CuLiLa2Si2 [P-6m2] / MACE-MPA-0 (machine-learned potential) / volume: 22 Å³/atom
AlPt2Fe2 [C2/m] / PBEsol / energy of formation: -0.4 eV/atom
Cu2Sr3O5 [Immm] / HISS / density of states within about 0.4 eV of the Fermi level: 0.146 states/eV per atom
LaRu2RhB2 [Cmmm] / M06-SX / calculated band gap: 0.0 eV
Al3Ga2InN6 [P3m1] / HISS+SOC / calculated band gap: 3.5 eV
Si2Se3 [R-3m] / LDA / density of states within about 0.2 eV of the Fermi level: 0.307 states/eV per atom
AuRbClF2 [C2/m] / PET-MAD-S 1.6 (machine-learned potential) (remark: doubtful: it relaxed to a cell whose proportions differ from the given one's by over 8%) / shear modulus (Hill average): 5.69 GPa / Young's modulus (Hill average): 15.13 GPa / highest zone-centre vibration of the computed cell: 586.8 cm⁻¹ / Poisson's ratio (Hill average): 0.329 / longitudinal speed of sound in a polycrystal: 2.125 km/s / transverse speed of sound in a polycrystal: 1.074 km/s
Sr3OS2 [P-3m1] / LDA / elastic Debye temperature: 352.4 K
CuYTe2 [P-3m1] / PBEsol / volume: 25 Å³/atom
4H-gallium monoselenide, -2% uniaxial strain parallel to [1-100] / GLLB-SC / calculated band gap: 1.9 eV; vs expt.: GaSe (P63mc): band gap 2.3 eV (film, 3 layers, 77 K, scanning tunnelling spectroscopy)
AuAgNi2 [P2/m] / EAM (force field) / shear modulus (Hill average): 37.13 GPa / Young's modulus (Hill average): 102.4 GPa / Poisson's ratio (Hill average): 0.379 / longitudinal speed of sound in a polycrystal: 3.950 km/s / transverse speed of sound in a polycrystal: 1.745 km/s / elastic Debye temperature: 241.2 K
ZnCd2Se2Te [I-4m2] / PBEsol / hole mass (harmonic mean over directions): 0.137 m_e / shear modulus (Hill average): 17.14 GPa / Young's modulus (Hill average): 46.26 GPa / elastic constant C11: 80.09 GPa / elastic constant C12: 29.82 GPa
Zn3STe2 [P63mc] / GW (G₀W₀@PBEsol) / calculated smallest direct gap: 1.185 eV
ordered Hf0.8Ti0.2S1.2Se0.8 [P3m1] / r2SCAN+D3(BJ) / volume: 23 Å³/atom
α-MgCl2 [R-3m], +5.4% shear strain between [1-100] and [11-20] / SevenNet-l3i5+D3(BJ) (machine-learned potential) / energy relative to the unstrained cell: 5.485 meV/atom / shear stress: 1.481 GPa
Ti3MoCu2 [P-3m1] / HSE06 / density of states within about 0.2 eV of the Fermi level: 0.900 states/eV per atom